First-principles data

Within DFT (PBE), Co₆MoSi₆ (space group P6/mmm) is found to have a D(E) averaged from about 0.4 eV below to about 0.4 eV above E_F of 0.665 states/eV per atom. Cs2CuAsBr6 (space group P4/mmm) (at 3 GPa) was studied in DFT (PBEsol), where its a-axis lattice constant equals 5.147 Å, its c lattice constant equals 10.33 Å, its D_calc equals 5.363 g/cm^3, its mean distance to the closest neighbouring atom equals 2.765 Å, its d_min(As–first shell) equals 2.573 Å and its first-shell As bond distance (max.) equals 2.603 Å. Within PBE+U, O₄TiV (space group P2₁/c) is found to have a total magnetic moment per atom of 0.17 Bohr magnetons per atom. B2 BeNi ((001)-plane biaxial strain: +1.6%) was studied in PET-MAD-S 1.6 (machine-learned potential) (remark: without LO-TO splitting), where its maximum zone-center phonon frequency (no LO-TO splitting) equals 484 cm^-1. VFeIrGe (space group F-43m) (on the lattice of VFeCoGe) was studied in optB86b-vdW, where its total magnetic moment per atom equals 0.47 Bohr magnetons per atom. Within DFT (PBEsol), SnGeSi6O16 (space group C2) (+1% biaxial strain in the (010) plane) is found to have an average electron effective mass of 0.81 m_e. Within DFT (PBEsol), CsCl-type RuSi (space group Pm-3m) is found to have an a-axis lattice constant of 2.910 Å, a D_calc of 8.701 g/cm^3, a mean distance to the closest neighbouring atom of 2.520 Å, a d_min(Si–first shell) of 2.520 Å and a first-shell Si bond distance (max.) of 2.520 Å. In the lab, it shows a = 2.913 Å (powder) and a density of 8.5 g/cm³ (β, B2). Within DFT (PBEsol), AlGeTi₃ (space group Pm3̄m) is found to have a D(E) averaged from about 0.2 eV below to about 0.2 eV above E_F of 0.928 states/eV per atom. VSnS4 (space group C2/m) (+1.6% uniaxial strain along [001]) was studied in PBE+D3(BJ), where its a-axis lattice constant equals 12.41 Å, its unit-cell edge length b equals 3.438 Å, its c lattice constant equals 6.364 Å, its D_calc equals 4.210 g/cm^3, its mean distance to the closest neighbouring atom equals 2.411 Å and its d_min(V–first shell) equals 2.370 Å. O₅Ta₂ (space group Pmmn) was studied in DFT (PBEsol), where its hole conductivity effective mass (directional harmonic mean) equals 2.181 m_e. CdCl₂ (space group R3̄m) (sheared by +3% between the [11̄00] and [0001] axes) was studied in optB88-vdW, where its lowest zone-centre optic mode frequency (negative when imaginary) equals 127.0 cm^-1. Within WC, alpha-Fe is found to have a total magnetic moment per atom of 2.07 Bohr magnetons per atom. When it is measured, the saturation moment per atom is 2.221 μB (0 K). A sheet of InTe (in the InSe lattice) was studied in HSE06@PBE, where its VBM depth below vacuum equals 5.34 eV. Within HSE06@PBE, AlGa3O6 (space group R3) (-0.8% biaxial strain in the (10-10) plane) is found to have a theoretical band gap E_g of 5.16 eV. When Al0.5Ga1.5O3 (alloy, monoclinic beta, C2/m) is measured, the band gap is 5.15 eV (film, XPS energy loss onset). CsO₂V (space group Cmce) was studied in PBE+U, where its ΔH_f equals -2.17 eV per atom. Within HSEsol, alpha-N₄Si₃ is found to have a theoretical min. direct gap of 6.020 eV. Experimentally, it has an optical gap of 5.6 eV (powder, diffuse reflectance edge). Within GW (G₀W₀@PBE), SiGe5 (space group I-4m2) (at 4.5 GPa) is found to have a theoretical band gap E_g of 0.81 eV. Within DFT (PBE), AlAs₆In₅ (space group Cm) is found to have a ΔH_f of -0.27 eV per atom. VTaNbC3 (space group P3m1) was studied in DFT (PBE), where its D(E) averaged from about 0.2 eV below to about 0.2 eV above E_F equals 0.431 states/eV per atom. Within DFT (PBEsol), Al₃As₅In₃P (space group P3m1) is found to have a hole conductivity effective mass (directional harmonic mean) of 0.147 m_e. cubic CaMoO₃ (at 12 GPa) was studied in PET-OMAD-S (machine-learned potential) (remark: without LO-TO splitting), where its maximum zone-center phonon frequency (no LO-TO splitting) equals 780 cm^-1. ClCs₂F (space group R3̄m) ((0001)-plane biaxial strain: -1.2%) was studied in r2SCAN meta-GGA, where its ε_⊥ (normal to the (0001) plane) equals 1.290 %. thortveitite-type O₇V₂Zn₂ (at 6 GPa) was studied in DFT (PBE), where its a-axis lattice constant equals 6.442 Å, its unit-cell edge length b equals 8.448 Å, its c lattice constant equals 4.975 Å, its D_calc equals 4.351 g/cm^3, its mean distance to the closest neighbouring atom equals 1.770 Å and its d_min(V–first shell) equals 1.704 Å. MoNbSi₂ (space group R3̄m) was studied in r2SCAN meta-GGA, where its cell volume per atom equals 16.2 Å³ per atom.